PET-OMat-S (machine-learned potential) predicts that Lu4SiSe3 in I4/mmm has a bulk modulus B of 77 GPa.
MACE-MPA-0 (machine-learned potential) gives Ag2InSn in P21/m, no. 11 (remark: doubtful: it relaxed to a cell whose proportions differ from the given one's by over 8%) a bulk modulus B of 50 GPa.
PET-OMat-S (machine-learned potential) gives AgPb2As3 in Cc, no. 9 a bulk modulus B of 41 GPa.
PBEsol gives BAl2N2As in P3m1, no. 156 a bulk modulus B of 168 GPa.
MACE-MPA-0 (machine-learned potential) predicts that MgNi4Zn3 in P4/mmm, no. 123 (lattice fixed to that of MgPd4Zn3) has a bulk modulus B of 46 GPa.
PBEsol predicts that Au2Al3Zn in Pn-3m, no. 224 has a bulk modulus B of 110 GPa.
optPBE-vdW predicts that ReRuFeAl in F-43m, no. 216 has a bulk modulus B of 230 GPa.
PET-MAD-S 1.6 (machine-learned potential) gives K5Br4I in C2/m, no. 12 a bulk modulus B of 14 GPa.
LDA gives rocksalt plutonium monoarsenide a bulk modulus B of 90 GPa. In experiments on it, the bulk modulus is 69 GPa.
r2SCAN gives CaMgZnSi2 in I-4m2, no. 119 (lattice fixed to that of CaAgZnSi2) a bulk modulus B of 83 GPa.
MACE-MPA-0 (machine-learned potential) gives Ti2IrAl3 in Cmmm, no. 65 a bulk modulus B of 153 GPa.
MACE-MPA-0 (machine-learned potential) predicts that chromium orthophosphate in Cmcm, no. 63 (under 15 GPa pressure) has a bulk modulus B of 195 GPa.